{"compound": "BeNiAl3BO8", "space_group": "Pmc21", "method": "r2SCAN+U", "volume [Å^3/atom]": 8.3}
{"compound": "quartz-type GaPO4", "method": "DFT-HSE06", "volume [Å^3/atom]": 13.3, "observed": "volume = 12.74 Å³/atom (293 K, diffraction)"}